{"compound": "iron pyrite (ferrous disulfide)", "method": "DFT (LDA)", "lattice constant a [Å]": 5.286, "density [g/cm³]": 5.394, "mean distance to the nearest neighbour [Å]": 2.183, "shortest distance between two atoms [Å]": 2.173, "lab value": "a = 5.405 Å (pyrite), density 5.02 g/cm³ (pyrite)"}
{"compound": "scandium trichloride", "space_group": "#148", "method": "PBE+D3(BJ)", "lattice constant a [Å]": 6.345, "lattice constant c [Å]": 17.63, "density [g/cm³]": 2.452, "mean distance to the nearest neighbour [Å]": 2.491, "mean spacing of the layers [Å]": 5.877, "lab value": "a = 6.38, c = 17.79 Å (hexagonal), density 2.39 g/cm³ (rhombohedral, 298 K, X-ray density)"}
{"compound": "ordered Mg0.5Zn0.5O", "space_group": "#156", "system": "Al_{Zn} defect (site 2 of 2), 1 in 8", "method": "DFT-PBEsol", "lattice constant a [Å]": 3.258, "lattice constant c [Å]": 10.31, "mean distance from the doped site to its 4 nearest neighbours [Å]": 1.808, "change in volume per atom [%]": 0.115}
{"compound": "iron palladium", "space_group": "#166", "system": "Ag_{Pd} defect, 6.25% Ag", "method": "DFT-PBE", "lattice constant a [Å]": 2.722, "lattice constant c [Å]": 13.09, "mean distance from the doped site to its 12 nearest neighbours [Å]": 2.724, "change in volume per atom [%]": 0.539}
{"compound": "BaSi2", "space_group": "P6/mmm", "system": "Sr substituting for Ba, 1 in 12", "method": "DFT-PBEsol", "lattice constant a [Å]": 4.099, "lattice constant c [Å]": 4.983, "mean distance from the doped site to its 12 nearest neighbours [Å]": 3.404, "change in volume per atom [%]": -0.713}
{"compound": "niobium tungsten sulfide NbWS4", "space_group": "#187", "system": "vanadium substitutional on Nb, 1 in 4", "method": "PBE+D3(BJ)", "lattice constant a [Å]": 3.208, "lattice constant c [Å]": 11.97, "mean distance from the doped site to its 6 nearest neighbours [Å]": 2.373, "change in volume per atom [%]": -1.413}
{"compound": "AlBP2", "space_group": "#6", "system": "S_{P} defect (site 2 of 6), 1 in 12", "method": "DFT-PBE", "lattice constant a [Å]": 6.148, "lattice constant b [Å]": 3.606, "lattice constant c [Å]": 8.818, "mean distance from the doped site to its 4 nearest neighbours [Å]": 2.376, "change in volume per atom [%]": 1.097}
{"compound": "TiMoCN", "space_group": "#156", "system": "W_{Mo} defect, 1 in 9", "method": "DFT-r2SCAN", "lattice constant a [Å]": 2.967, "lattice constant c [Å]": 5.434, "mean distance from the doped site to its 6 nearest neighbours [Å]": 2.193, "change in volume per atom [%]": 0.527}
{"compound": "Ti6C5N", "space_group": "#12", "method": "DFT (LDA)", "lattice constant a [Å]": 5.199, "lattice constant b [Å]": 9.008, "lattice constant c [Å]": 5.198, "density [g/cm³]": 5.227, "mean distance to the nearest neighbour [Å]": 2.119, "β of the conventional cell [°]": 109.5}
{"compound": "hafnium tantalum niobium carbide HfTaNbC3", "space_group": "#156", "method": "DFT-PBE", "lattice constant a [Å]": 3.209, "lattice constant c [Å]": 7.845}
{"compound": "Pb3C2Ge", "space_group": "#156", "system": "B_{C} defect (site 2 of 2), 12.5% B", "method": "DFT-r2SCAN", "lattice constant a [Å]": 3.938, "lattice constant c [Å]": 10.19, "mean distance from the doped site to its 4 nearest neighbours [Å]": 2.359, "change in volume per atom [%]": -0.276}
{"compound": "lanthanum aluminum germanide LaAl2Ge2", "space_group": "#164", "method": "DFT-PBE", "lattice constant a [Å]": 4.333, "lattice constant c [Å]": 7.010, "lab value": "a = 4.297, c = 7.013 Å (powder, X-ray diffraction)"}
{"compound": "W2Mo2S5Se3", "space_group": "#8", "method": "PBE+D3(BJ)", "lattice constant a [Å]": 25.40, "lattice constant b [Å]": 3.202, "lattice constant c [Å]": 5.536}
{"compound": "yttrium nickel borocarbide", "space_group": "#139", "method": "DFT-PBE", "lattice constant a [Å]": 3.545, "lattice constant c [Å]": 10.40, "density [g/cm³]": 6.095, "mean distance to the nearest neighbour [Å]": 1.861, "shortest distance between two atoms [Å]": 1.492, "lab value": "a = 3.528, c = 10.546 Å (polycrystal, X-ray diffraction)"}
{"compound": "SnGeSb2Se2Te3", "space_group": "#8", "method": "DFT-PBEsol", "lattice constant a [Å]": 13.34, "lattice constant b [Å]": 5.909, "lattice constant c [Å]": 9.265, "density [g/cm³]": 6.139, "mean distance to the nearest neighbour [Å]": 2.811, "β of the conventional cell [°]": 133.7}
{"compound": "ordered Al0.75In0.25N", "space_group": "#215", "system": "C_{N} defect, 1 in 16", "method": "DFT-PBEsol", "lattice constant a [Å]": 4.540, "mean distance from the doped site to its 4 nearest neighbours [Å]": 2.024, "change in volume per atom [%]": 0.947}
{"compound": "hexagonal copper(II) sulphide", "system": "As_{S} defect (4-fold site), 16.7% As", "method": "DFT-r2SCAN", "lattice constant a [Å]": 3.772, "lattice constant c [Å]": 16.58, "mean distance from the doped site to its 4 nearest neighbours [Å]": 2.329, "change in volume per atom [%]": 1.609}
{"compound": "strontium manganese arsenide SrMn2As2", "space_group": "#164", "system": "under -1.6% of biaxial strain in the (0001) plane (on the ordered crystal's own axes)", "method": "DFT-PBE", "lattice constant a [Å]": 4.154, "lattice constant c [Å]": 7.364, "lab value": "unstrained SrMn2As2 (trigonal CaAl2Si2-type, P-3m1): a = 4.296, c = 7.3 Å (300 K, hexagonal setting, powder XRD Rietveld)"}
{"compound": "yttrium gallium indium nitride Y2GaInN4", "space_group": "#166", "method": "DFT-r2SCAN", "lattice constant a [Å]": 3.355, "lattice constant c [Å]": 31.47}
{"compound": "ScTa2V intermetallic", "space_group": "#25", "method": "DFT-PBE", "lattice constant a [Å]": 3.370, "lattice constant b [Å]": 4.538, "lattice constant c [Å]": 4.768}
{"compound": "ordered Zr0.5Ti0.5N", "space_group": "#6", "method": "DFT-PBE", "lattice constant a [Å]": 4.453, "lattice constant b [Å]": 4.452, "lattice constant c [Å]": 7.035}
{"compound": "rubidium dihydrogen orthophosphate", "space_group": "#11", "method": "DFT-PBE", "lattice constant a [Å]": 4.937, "lattice constant b [Å]": 6.256, "lattice constant c [Å]": 7.617, "density [g/cm³]": 2.681, "mean distance to the nearest neighbour [Å]": 1.464, "β of the conventional cell [°]": 106.1, "lab value": "RbH2PO4 (I-42d): density 2.805 g/cm³ (single crystal)"}
{"compound": "hafnium niobium tin sulfide HfNbSnS6", "space_group": "#156", "method": "PBE+D3(BJ)", "lattice constant a [Å]": 3.539, "lattice constant c [Å]": 17.28}
{"compound": "barium zirconium tin oxide Ba3ZrSn2O9", "space_group": "#123", "method": "DFT-PBEsol", "lattice constant a [Å]": 4.162, "lattice constant c [Å]": 12.41}
{"compound": "Ruddlesden-Popper Ba2ZrO4", "space_group": "I4/mmm", "system": "Bi substituting for Zr, 1 in 5", "method": "DFT-PBEsol", "lattice constant a [Å]": 4.223, "lattice constant c [Å]": 13.42, "mean distance from the doped site to its 6 nearest neighbours [Å]": 2.214, "change in volume per atom [%]": 1.935}
{"compound": "loellingite iron diarsenide", "method": "DFT-PBE", "lattice constant a [Å]": 5.315, "lattice constant b [Å]": 6.002, "lattice constant c [Å]": 2.891, "lab value": "a = 5.291, b = 5.987, c = 2.88 Å (powder XRD, on the paper's own axes)"}
{"compound": "pyrite-type PdS2", "space_group": "Pa-3", "system": "Te substituting for S, 1 in 16", "method": "DFT-PBE", "lattice constant a [Å]": 6.011, "mean distance from the doped site to its nearest neighbour [Å]": 2.413, "change in volume per atom [%]": 2.859}
{"compound": "TaSnS2Se2", "space_group": "#6", "system": "As_{S} defect (next to 2 Sn and 1 Ta), 1 in 8", "method": "PBE+D3(BJ)", "lattice constant a [Å]": 5.831, "lattice constant b [Å]": 3.579, "lattice constant c [Å]": 6.637, "mean distance from the doped site to its 3 nearest neighbours [Å]": 2.690, "change in volume per atom [%]": 0.354}
{"compound": "bcc elemental potassium", "system": "La_{K} defect, 1 in 32", "method": "DFT-PBE", "lattice constant a [Å]": 5.235, "mean distance from the doped site to its 8 nearest neighbours [Å]": 4.420, "change in volume per atom [%]": -2.450}
{"compound": "tungsten molybdenum nitride WMoN", "space_group": "#109", "method": "DFT-PBEsol", "lattice constant a [Å]": 4.236, "lattice constant c [Å]": 7.931, "density [g/cm³]": 13.72, "mean distance to the nearest neighbour [Å]": 2.088, "shortest distance between two atoms [Å]": 2.088}
{"compound": "Ta6AuAg intermetallic", "space_group": "#200", "system": "Cu_{Ag} defect, 1 in 4", "method": "DFT-PBEsol", "lattice constant a [Å]": 5.168, "mean distance from the doped site to its 12 nearest neighbours [Å]": 2.821, "change in volume per atom [%]": -0.681}
{"compound": "titanium vanadium oxide TiVO4", "space_group": "#119", "method": "DFT-PBEsol", "lattice constant a [Å]": 3.743, "lattice constant c [Å]": 9.365, "density [g/cm³]": 4.122, "mean distance to the nearest neighbour [Å]": 1.909, "mean distance from Ti to its 6 nearest neighbours [Å]": 1.946}